Computed values

Al3O6Y (space group R3) / MACE-MPA-0 (machine-learned potential) (remark: without LO-TO splitting) / highest phonon wavenumber at q = 0 (without LO–TO splitting): 735 cm^-1
TiTaRu2 (space group Fm-3m) / LDA (remark: without LO-TO splitting) / highest phonon wavenumber at q = 0 (without LO–TO splitting): 220 cm^-1
cadmium metal (space group P6/mmm) / PBE (remark: without LO-TO splitting) / highest phonon wavenumber at q = 0 (without LO–TO splitting): 109 cm^-1
cubic aluminium nitride (space group F-43m), biaxial ε_∥ = -2%, (111) plane / PBEsol (remark: without LO-TO splitting) / highest phonon wavenumber at q = 0 (without LO–TO splitting): 687 cm^-1 [observed: AlN (F-43m): highest zone-centre phonon = 646 cm⁻¹ (film, infrared spectroscopic ellipsometry)]
Au2GeP2 (space group Cmcm), at the lattice parameters of Au2PbP2 / MACE-MPA-0 (machine-learned potential) (remark: without LO-TO splitting) / highest phonon wavenumber at q = 0 (without LO–TO splitting): 444 cm^-1
tantalum(IV) selenide, nanosheet, biaxial strain ε_∥ = +1% / PET-OMat-S (machine-learned potential) (remark: without LO-TO splitting) / highest phonon wavenumber at q = 0 (without LO–TO splitting): 243 cm^-1
ordered AlP0.5As0.5 (space group R3m), +1.5% uniaxial strain parallel to [0001] / PBE (remark: without LO-TO splitting) / highest phonon wavenumber at q = 0 (without LO–TO splitting): 399 cm^-1
β1-trinickel silicide, biaxial ε_∥ = +2%, (001) plane / r2SCAN (remark: without LO-TO splitting) / highest phonon wavenumber at q = 0 (without LO–TO splitting): 333 cm^-1
In2Al3P2As3 (space group R3m), at 4 GPa / r2SCAN (remark: without LO-TO splitting) / highest phonon wavenumber at q = 0 (without LO–TO splitting): 456 cm^-1
strontium sulphite (space group P2_1/m) / PBEsol (remark: without LO-TO splitting) / highest phonon wavenumber at q = 0 (without LO–TO splitting): 941 cm^-1
BClN2Na4 (space group P4/mmm), at the lattice parameters of Cu4BN2Cl / PET-OMat-S (machine-learned potential) (remark: without LO-TO splitting) / highest phonon wavenumber at q = 0 (without LO–TO splitting): 1672 cm^-1
zinc-blende aluminium antimonide, at the lattice parameters of GaSb / PET-OMAD-S (machine-learned potential) (remark: without LO-TO splitting) / highest phonon wavenumber at q = 0 (without LO–TO splitting): 319 cm^-1 [observed: unstrained AlSb (F-43m): highest zone-centre phonon = 319 cm⁻¹ (infrared reststrahlen reflectivity)]
AgAsO3 (space group C2/c), +5.4% shear strain between [100] and [010] / PBE (remark: without LO-TO splitting) / highest phonon wavenumber at q = 0 (without LO–TO splitting): 855 cm^-1
ordered In0.5Sc0.5N (space group P4/mmm) / LDA (remark: without LO-TO splitting) / highest phonon wavenumber at q = 0 (without LO–TO splitting): 527 cm^-1
Cd2CuO4Zn (space group P3m1) / MACE-MPA-0 (machine-learned potential) (remark: without LO-TO splitting) / highest phonon wavenumber at q = 0 (without LO–TO splitting): 494 cm^-1
ordered Si0.5Ge0.5 (space group P-3m1), (0001) in-plane biaxial strain of +4.5%, no out-of-plane cell relaxation / PET-OMAD-S (machine-learned potential) (remark: without LO-TO splitting) / highest phonon wavenumber at q = 0 (without LO–TO splitting): 422 cm^-1 [observed: Si0.5Ge0.5 (diamond-type random alloy, Fd-3m): highest zone-centre phonon = 490 cm⁻¹ (film, 300 K, Raman scattering)]